First-principles data

formula  space group  system  functional  remark  result  measured
Cd3S4Zn  P-43m, #215  -  r2SCAN+rVV10  -  minimum energy separation to the next conduction band for states near the CBM 1.99 eV; effective electron mass m_n* in the direction of lowest mass 0.17 m_0; largest principal value of the conduction-band effective mass tensor 0.17 m_0; splitting between the spin-up and spin-down conduction band minima 0.00 eV; splitting between the lowest and next conduction bands at the conduction band minimum 2.07 eV; minimum VB1–VB2 splitting over states near the VBM 0.00 eV  -
B8Nb7Ru6 (10-10) surface  P6/m, #175  -  r2SCAN  -  r2SCAN molecular adsorption energy of H2O -1.02 eV  -
Ti5Al2Sn  I4/mmm  -  PBEsol  -  formation energy from the elements -0.4 eV atom⁻¹  -
BMn2O4  P21/c, #14  -  HSE06  -  theoretical smallest valence-to-conduction band separation at the same k-point 2.88 eV; crystallographic density D_x 4.26 g/cm3; decomposition energy ΔE_d (compound minus competing phases) 11 meV per atom  -
Ca2MoO5  C2  -  r2SCAN  -  formation energy from the elements -2.8 eV atom⁻¹  -
Ga2SeS  P3m1  (0001) surface  band alignment in G0W0 (on r2SCAN's bands)  from the mean of two unlike faces  IP (G0W0) 5.99 eV; electron affinity χ of the lowest-energy surface from G_0W_0 3.97 eV  -
Ge2MgTb2 (110) surface  P4/mbm, #127  -  PBEsol  -  workfunction 3.4 eV  -
CrB-type LaGa  Cmcm  (010) surface  BEEF-vdW, on RPBE's structures  -  ΔE_ads of O* (DFT, BEEF-vdW) -1.92 eV  -
Cu3Ga3Se2Te4  C2, #5  neutral Cu vacancy  r2SCAN+rVV10  -  vacancy-induced change in total magnetic moment 0.00 Bohr magnetons  -
Ca2N2Zn  I4/mmm, #139  -  r2SCAN+rVV10  -  mean atomic volume 16 A^3/atom  volume 16.26 Å³/atom (diffraction)
Rb2V3O8  P4bm  -  r2SCAN+U+rVV10  -  mean atomic volume 17 A^3/atom  -
FeIr5 (131) surface  Cmmm, #65  -  RPBE  -  energy of adsorption of CO (GGA-RPBE) -1.957 eV  -